First-principles data

- gallium telluride, atomically thin sheet, uniaxial strain of +4% in the sheet plane, transverse to the shortest primitive vector, no Poisson relaxation: PBEsol+D3 calculated smallest direct gap 1.615 eV
- KLaHf2O6 (space group Amm2), on the lattice of KLaTi2O6: AM05 calculated smallest direct gap 3.561 eV
- 39R-silicon carbide, biaxial ε_∥ = -3%, (11-20) plane: GFN1-xTB (tight binding) calculated smallest direct gap 2.871 eV; vs experimental value: unstrained SiC (cubic, F-43m): smallest direct gap = 6.0 eV (300 K)
- tetragonal germania, starting from orthorhombic Pnnm: HSE06@PBE calculated smallest direct gap 3.155 eV; vs experimental value: band gap = 4.68 eV (rutile, 10 K, optical absorption)
- tetragonal ordered SrZr0.5Ti0.5O3 (space group I4/m, No. 87): GGA-PBEsol calculated smallest direct gap 2.696 eV
- trigonal LuYO3 (space group P3m1, No. 156): GGA-PBE calculated smallest direct gap 4.001 eV
- tetragonal SnCdO2 (space group I4mm, No. 107): HSE calculated smallest direct gap 1.649 eV
- tetragonal AlIn2P2Sb (space group I-4m2, No. 119): HSE06@PBE calculated smallest direct gap 0.889 eV
- Ge2N2O (space group Cmc21): mBJ calculated smallest direct gap 4.299 eV
- Ga4P3As (space group Cm): HSE calculated smallest direct gap 2.060 eV
- α-Hg2MoO4 (space group C2/c), +2.4% uniaxial strain along [001], other dimensions held: LDA calculated smallest direct gap 1.640 eV
- tetragonal ordered InP0.5As0.5 (space group P-4m2, No. 115), [001] axis strained uniaxially by +2.25%: B3LYP calculated smallest direct gap 0.993 eV
- rhombohedral ordered MgSn0.5Ge0.5O3 (space group R3, No. 146): revPBE calculated smallest direct gap 3.092 eV
- orthorhombic tridymite (silica) (space group C2221, No. 20), shear strain of +2.25% between the [001] and [010] directions: GGA-PBE calculated smallest direct gap 5.498 eV; vs experimental value: unstrained SiO2 (P42/mnm): optical gap = 8.75 eV (single crystal, 290 K, optical absorption threshold)
- gallium arsenide: HSE calculated smallest direct gap 1.400 eV; vs experimental value: band gap = 1.43 eV (zincblende)
- ZnSiN2 (space group P3m1), +1.6% uniaxial strain along [1-100], other dimensions held: HSE06@PBE calculated smallest direct gap 2.092 eV
- HfO2 (space group I41/amd), on the lattice of TiO2: GW (G₀W₀@PBE) calculated smallest direct gap 6.641 eV; vs experimental value: unstrained HfO2 (monoclinic, P21/c): smallest direct gap = 5.61 eV (powder, 300 K, diffuse reflectance)
- monoclinic ordered Ba0.5Ca0.5HfO3 (space group Pm, No. 6), [010] axis strained uniaxially by +0.75%: HSE06@PBE calculated smallest direct gap 5.645 eV
- B6N5As (space group Cm), at 8 GPa: GGA-PBEsol (remark: doubtful: the gap is so narrow that the bands may be crossed or inverted) calculated smallest direct gap 0.969 eV
- rhombohedral ordered In0.5Al0.5As0.5Sb0.5 (space group R3m, No. 160), biaxial ε_∥ = -3.6%, (0001) plane: PBE0 calculated smallest direct gap 1.218 eV
- tetragonal ordered Sc0.5In0.5N (space group P4/mmm, No. 123), [001] axis strained uniaxially by -0.5%: HSEsol calculated smallest direct gap 2.188 eV
- Ta3N5 (space group Cmcm), -1% biaxial strain in the (001) plane: HSE06@PBE calculated smallest direct gap 2.655 eV
- sphalerite (zinc sulphide), biaxial ε_∥ = -2%, (111) plane: HSE calculated smallest direct gap 2.973 eV; vs experimental value: unstrained ZnS (sphalerite, F-43m): band gap = 3.6 eV (at Γ)
- GeSc2SeTe3 (space group Imm2), +4.5% biaxial strain in the (100) plane, other dimensions held: GGA-PBE calculated smallest direct gap 0.694 eV